DFT results

cubic titanium disulfide (Fd-3m), +2.25% biaxial strain parallel to (001) by PBE -> lowest zone-center optical phonon frequency (negative if imaginary) -108.6 cm^-1
CdHgSeTe (P3m1) by revPBE+D3(BJ) (remark: without LO-TO splitting) -> highest phonon wavenumber at q = 0 (without LO–TO splitting) 167 cm^-1
Ga2AlP3 (gallium aluminum phosphide) (C222) by PBE -> average volume per atom 21 Å³ per atom
half-Heusler MgAuSn by PBE+D3 -> average volume per atom 23 Å³ per atom [experimental value: volume = 21.95 Å³/atom (diffraction)]
W2MoO9 (tungsten molybdenum oxide) (P-3m1), -1.2% biaxial strain parallel to (11-20) by HSE06@PBE -> calculated minimum direct band gap 2.221 eV
2H-copper indium oxide by PW91 (remark: doubtful: it includes the strain energy of another functional's geometry) -> relative energy E_rel (reference: P4mm structure) -441.9 meV per atom
GaAlN2 (P3m1), -2.4% biaxial strain in the (11-20) plane by GW (G₀W₀@PBE) -> calculated minimum direct band gap 4.093 eV
Al3P2As (I-4m2) by MACE-MPA-0 (machine-learned potential) -> heat of formation -0.6 eV/atom
Zr6C5N (P-3m1) by SevenNet-0 (machine-learned potential) -> bulk modulus K 236 GPa
L12 LaPb3 (Pm-3m), +2% biaxial strain parallel to (001), zero out-of-plane strain by r2SCAN+SOC -> mean density of states in a window of roughly ±0.2 eV centred on EF 0.674 states/eV per atom, mean in-plane stress (negative in compression) 1.967 GPa
Fe7Co4Ni3 (P4/mmm), +2% uniaxial strain along [001], other dimensions held by PBE -> mean density of states in a window of roughly ±0.4 eV centred on EF 0.940 states/eV per atom, DOS spin polarization near EF -62.15 %, highest spin magnetic moment among all atomic sites 2.815 μ_B, ΔE vs. the undeformed cell 3.046 meV per atom, uniaxial tensile stress (negative in compression) 4.196 GPa
LuInO3 (lutetium indium oxide) (C2/m) by WC -> heat of formation -2.6 eV/atom